Simulation summary

At the the study of a defect in HSE06 (with r2SCAN's lattice and size correction) level, As_Ge in pyrochlore Sc2Ge2O7 shows a donor ionisation energy EC − ED calculated with HSE06 of 1.40 eV, an acceptor transition level of the defect above the valence band maximum (HSE06) of 4.20 eV and a HSE06 energy separation between the deepest defect level and the nearest band edge of 1.40 eV.

According to r2SCAN meta-GGA, Cs5Ga3Se7 (space group C2/m) has a r2SCAN high-frequency relative permittivity of 4.05.

According to r2SCAN meta-GGA, LaFeTeO6 (space group P-31c) has a net magnetic moment μ of 0.0 μB/atom.

According to r2SCAN meta-GGA, the La2ZnSnBi3(112) surface (space group P-4m2) (remark: on (112), N next to La, H to La and Zn) has an energy barrier for NH3 dissociation from the molecularly adsorbed state (r²SCAN) of 1.19 eV, a kinetic barrier to dissociative adsorption of NH3 gas with the r2SCAN meta-GGA of 0.15 eV, a r2SCAN final-state (FS) energy of NH3 split into neighbouring adsorbates of -0.84 eV and a TS energy for NH3 bond scission calculated with the r2SCAN meta-GGA of 0.151 eV.

According to r2SCAN meta-GGA, magnesioferrite (MgFe2O4) has a compression modulus of 173 GPa. When MgFe2O4 (Fd-3m) is measured, the bulk modulus is 170.5 GPa (spinel, 300 K, powder XRD equation of state).

According to r2SCAN+rVV10, MnTa2Te6 (space group C2/m) has a calculated density of 8.17 g/cm3, a signed distance to the hull of all other phases (positive above) of 20 meV/atom, an atomisation energy per atom of 4.31 eV atom⁻¹ and a DOS(EF) of 0.41 per eV per atom.

At the r2SCAN meta-GGA level, the Pd6Ag5Sb(123) surface (space group Immm) shows an E_surf of 1.2 J/m^2.

According to r2SCAN meta-GGA, NaTaO3 (space group Pnma) has a formation energy per atom of -2.7 eV atom⁻¹. Experiment gives it a formation enthalpy of -2.856 eV/atom (orthorhombic perovskite, powder, 298 K, oxide melt solution calorimetry with thermochemical cycle).

According to r2SCAN+rVV10, Cl_i in Sc3In2Te6 (space group C2/m) has a lattice volume expansion due to a single chlorine interstitial of 64.9 Å³ and a Δμ_tot of the cell upon incorporation of a single Cl atom of 0.00 μ_B.

According to r2SCAN+rVV10, Cu2MgSnS4 (space group I-42m) has an average volume per atom of 20 Å³ per atom.

According to r2SCAN meta-GGA, the Cu11In9(010) surface (space group P2/m) has an E_surf of 0.9 J/m^2.

According to HSE06 hybrid DFT, Cd2SiS4 (space group I-42m) has a computed direct band gap of 3.63 eV, a computed electronic band gap Eg with SOC included of 3.17 eV, a calculated density of 3.62 g/cm3 and a signed distance to the hull of all other phases (positive above) of -2 meV/atom.